PET-OMAD-S (machine-learned potential) predicts that ZrNbC2 (R-3m) has a volume of 11.8 Å³ per atom. PBE+D3(BJ) gives O1-nickel dioxide ((0001) plane strained biaxially by -1.5%) a volume of 9.9 Å³ per atom. PBE predicts that MgSnO2 (P4/nmm, No. 129) has a volume of 15.6 Å³ per atom. PET-MAD-S 1.6 (machine-learned potential) gives cadmium telluride (CdTe) a volume of 35.2 Å³ per atom. Experiment gives it a volume of 34.01 Å³/atom (diffraction). MACE-MPA-0 (machine-learned potential) gives KSbCrO3 (Imm2) (remark: doubtful: it relaxed to a cell whose proportions differ from the given one's by over 8%) a volume of 15.4 Å³ per atom. LDA gives TiSeTe (P-3m1, No. 164) ((0001) plane strained biaxially by +2%) a volume of 23.9 Å³ per atom. SevenNet-0 (machine-learned potential) predicts that C15 ScCo2 has a volume of 13.5 Å³ per atom. In the lab, it shows a volume of 13.63 Å³/atom (diffraction). PBE predicts that CaSb2TiS6 (R3, No. 146) has a volume of 24.2 Å³ per atom. LDA gives Cs2SnGeCl6 (Pm, No. 6) a volume of 30.8 Å³ per atom. PET-MAD-S 1.6 (machine-learned potential) predicts that Na6SnWO8 (P2, No. 3) ((001) plane strained biaxially by -1.2%) has a volume of 11.8 Å³ per atom. LDA gives Li2CuClBr2 (P3m1, No. 156) a volume of 17.5 Å³ per atom. LDA gives defect chalcopyrite CdAl2Te4 (I-4, No. 82) ((001) plane strained biaxially by +1.5%) a volume of 30.9 Å³ per atom. PET-OMat-S (machine-learned potential) predicts that InAlP2 (R3m, No. 160) ((0001) plane strained biaxially by -2%) has a volume of 22.8 Å³ per atom. PBE predicts that CdCu3O4 (P3m1) has a volume of 12.8 Å³ per atom. MACE-MPA-0 (machine-learned potential) predicts that cubic LiRhO2 has a volume of 9.9 Å³ per atom. PET-OMAD-S+D3(BJ) (machine-learned potential) predicts that Ruddlesden-Popper Ba2ZrO4 (I4/mmm) (-3% uniaxial strain along [110]) has a volume of 16.1 Å³ per atom. As measured, unstrained Ba2ZrO4 (I4/mmm) has a volume of 17.16 Å³/atom (diffraction). PBEsol predicts that Ga4AlP4As (Imm2, No. 44) ((001) plane strained biaxially by +1.6%) has a volume of 21.0 Å³ per atom. PBEsol predicts that BiPSe4 (Cmcm, No. 63) has a volume of 28.8 Å³ per atom. PBE predicts that Ga2PAs (Pm, No. 6) ((010) plane strained biaxially by +2.4%) has a volume of 23.4 Å³ per atom. PBE gives Ni3PdGe4 (Pm, No. 6) a volume of 14.7 Å³ per atom. EAM (force field) gives Fe3Pt4Ni5 (Pmmm, No. 47) (uniaxially strained by +1.2% along [001]) a volume of 12.0 Å³ per atom. rigid-ion Morse (force field) gives Ca4ZnO5 (I4/mmm, No. 139) (uniaxially strained by +1.5% along [001]) a volume of 13.0 Å³ per atom. PBEsol predicts that AgCo (R-3m, No. 166) has a volume of 13.7 Å³ per atom. PBE gives NbAl5 (P6_322, No. 182) a volume of 16.4 Å³ per atom.